Computed values

PBEsol run on CoNi₃Mn₄ (space group #229) finished: volume = 11.7 A^3/atom
SG4 run on CaPdAl6 (space group P4/mmm), -2.4% biaxial strain in the (001) plane finished: volume = 18.6 A^3/atom
r2SCAN+SOC run on AgInAt₄ (space group #82) finished: volume = 46.3 A^3/atom
SevenNet-0 (machine-learned potential) run on CsYLuF₇ (space group #38) finished: volume = 17.7 A^3/atom
PBEsol run on Ta₃W₂Ni (space group #123) finished: volume = 15.8 A^3/atom
r²SCAN run on ordered In₀.₅Ga₀.₅Sn (space group #123) finished: volume = 24.9 A^3/atom
SCAN+rVV10 run on Ti₂MoAl (space group #123) finished: volume = 15.9 A^3/atom
TPSS run on InSb-I, +4.5% biaxial strain parallel to (111) finished: volume = 38.2 A^3/atom [lab value: unstrained InSb (F-43m): volume = 33.85 Å³/atom (diffraction)]
PET-MAD-S 1.6 (machine-learned potential) run on Sc₂AlN₃ (space group #164) finished: volume = 10.3 A^3/atom
HSE06 run on GaBr₂I (space group #194) (remark: doubtful: it relaxed to a cell whose proportions differ from the given one's by over 8%) finished: volume = 43.7 A^3/atom
PET-OMAD-S (machine-learned potential) run on SnPbGe₂ (space group #26) finished: volume = 30.1 A^3/atom
HSE06 run on Pd₃Cu₅ (space group #65), +0.8% strain applied along the [001] axis finished: volume = 13.2 A^3/atom
B1WC run on BaMgAg₂V₂O₈ (space group #147) finished: volume = 13.2 A^3/atom
PBEsol run on LaCuSnS₃ (space group #11) finished: volume = 22.8 A^3/atom
r²SCAN run on pyrite-type GeN₂ finished: volume = 8.6 A^3/atom
r2SCAN+rVV10 run on CsLiMgS₂ (space group #12) finished: volume = 24.7 A^3/atom
LDA run on ordered Zr₀.₅Ti₀.₅Te₂ (space group #10), +1.2% biaxial strain parallel to (100) finished: volume = 27.4 A^3/atom
rev-vdW-DF2 run on WAg₂ (space group #71) finished: volume = 16.4 A^3/atom
PET-OMAD-S (machine-learned potential) run on In₆P₄AsSb (space group #156) finished: volume = 27.3 A^3/atom
PBEsol run on Tl₃NbO₄ (space group #44) finished: volume = 20.8 A^3/atom
r2SCAN+D3(BJ) run on Be₂PdO₄ (space group #65) finished: volume = 8.3 A^3/atom
PET-OMat-S (machine-learned potential) run on CuHg₂GaTeSe₂S (space group #1) finished: volume = 26.9 A^3/atom
PET-OMat-S (machine-learned potential) run on SnGeSi₄ (space group #8) finished: volume = 23.1 A^3/atom
r²SCAN run on Zr4PtNi (space group P4/mmm) finished: volume = 19.3 A^3/atom